Computed values

Calculations on lead scandium antimonate (R3) with r²SCAN+rVV10 yield a mean atomic volume of 13.3 Å^3/atom.
Calculations on Pt<sub>5</sub>InAs (P4/mmm) with r2SCAN meta-GGA yield a mean atomic volume of 16.4 Å^3/atom.
Calculations on Li2NiF6 (P42/mnm) with r²SCAN+U yield a mean atomic volume of 9.8 Å^3/atom.
Calculations on strontium perchlorate (P-1) with r2SCAN meta-GGA yield a mean atomic volume of 12.8 Å^3/atom. In the lab, Sr(ClO4)2 (Pbca) shows a volume of 14.79 Å³/atom (298 K, diffraction).
With r2SCAN meta-GGA, we obtain for MoNiPt (Imm2) a mean atomic volume of 13.7 Å^3/atom.
Calculations on TiVCl<sub>6</sub> (Pnn2) with DFT (PBE) yield a mean atomic volume of 24.6 Å^3/atom.
Calculations on La<sub>2</sub>MgZn<sub>2</sub> (Cmmm) with r2SCAN meta-GGA yield a mean atomic volume of 26.4 Å^3/atom.
Calculations on TlFeCl<sub>6</sub> (R-3) with r²SCAN+rVV10 yield a mean atomic volume of 23.2 Å^3/atom.
Calculations on ScNbBO (Pmmn) with DFT (PBE) yield a mean atomic volume of 11.4 Å^3/atom.
With r2SCAN meta-GGA, we obtain for LuCd3 (Cmcm) a mean atomic volume of 22.4 Å^3/atom. Experiment gives it a volume of 22.39 Å³/atom (diffraction).
Calculations on Cu2MnFeS4 (Pmn21) with r2SCAN meta-GGA yield a mean atomic volume of 18.7 Å^3/atom.
With r2SCAN meta-GGA, we obtain for potassium hypomanganate (I-42m) a mean atomic volume of 18.2 Å^3/atom.
With r2SCAN meta-GGA, we obtain for Ag2NiF6 (P21/c) a mean atomic volume of 13.4 Å^3/atom.
Calculations on MoOF<sub>2</sub> (P2/m) with r²SCAN+U yield a mean atomic volume of 15.7 Å^3/atom.
With r²SCAN+U, we obtain for BaFe2O6 (P-31m) a mean atomic volume of 13.4 Å^3/atom.
With r²SCAN+U, we obtain for manganese selenite (R3c) a mean atomic volume of 12.8 Å^3/atom. Experimentally, MnSeO3 (P21/c) has a volume of 14.35 Å³/atom (293 K, diffraction).
With DFT (PBE), we obtain for lead bromide iodide (R-3) a mean atomic volume of 62.6 Å^3/atom.
Calculations on Li<sub>2</sub>Mn<sub>3</sub>Sb<sub>2</sub>O<sub>12</sub> (R-3) with r2SCAN meta-GGA yield a mean atomic volume of 11.5 Å^3/atom.
Calculations on Y<sub>7</sub>ScO<sub>12</sub> (Pa-3) with r2SCAN meta-GGA yield a mean atomic volume of 14.5 Å^3/atom.
Calculations on RbTaB<sub>2</sub>O<sub>6</sub> (Pmn2<sub>1</sub>) with r2SCAN meta-GGA yield a mean atomic volume of 14.0 Å^3/atom.
Calculations on Cs<sub>2</sub>Co<sub>2</sub>O<sub>5</sub> (R32) with r²SCAN+U+rVV10 yield a mean atomic volume of 21.6 Å^3/atom.
Calculations on Na4ReO4N (I4) with r2SCAN meta-GGA yield a mean atomic volume of 12.5 Å^3/atom.
Calculations on ordered Au<sub>2</sub>Se<sub>0.5</sub>S<sub>0.5</sub> (P4mm) with r²SCAN+D4 yield a mean atomic volume of 23.8 Å^3/atom.
With optB86b-vdW, we obtain for In<sub>2</sub>ZrBr<sub>6</sub> (Fm-3m) a mean atomic volume of 31.6 Å^3/atom.
Calculations on Ho5In3 (P63/mcm) with r2SCAN meta-GGA yield a mean atomic volume of 28.5 Å^3/atom.
With DFT (PBE), we obtain for Li<sub>7</sub>CuO<sub>5</sub>(O<sub>2</sub>)<sub>3</sub> (Cm) a mean atomic volume of 9.2 Å^3/atom.
Calculations on Na<sub>2</sub>CuIr<sub>2</sub>S<sub>5</sub> (R3m) with r2SCAN meta-GGA yield a mean atomic volume of 18.1 Å^3/atom.
With r²SCAN+rVV10, we obtain for Ba<sub>4</sub>Mo<sub>9</sub>S<sub>22</sub> (P-1) a mean atomic volume of 21.3 Å^3/atom.
Calculations on AgAsS<sub>2</sub> (C2/c) with DFT (PBE) yield a mean atomic volume of 21.0 Å^3/atom. In the lab, AgAsS2 (R-3) shows a volume of 21.44 Å³/atom (diffraction).
With r²SCAN+rVV10, we obtain for layered perovskite LiLaTiO<sub>4</sub> a mean atomic volume of 12.2 Å^3/atom. In the lab, it shows a volume of 12.28 Å³/atom (diffraction).
Calculations on N3S4Cl (Fmm2) with rev-vdW-DF2 yield a mean atomic volume of 20.5 Å^3/atom.
Calculations on CsCuMnF<sub>5</sub> (Imma) with r²SCAN+U yield a mean atomic volume of 16.4 Å^3/atom.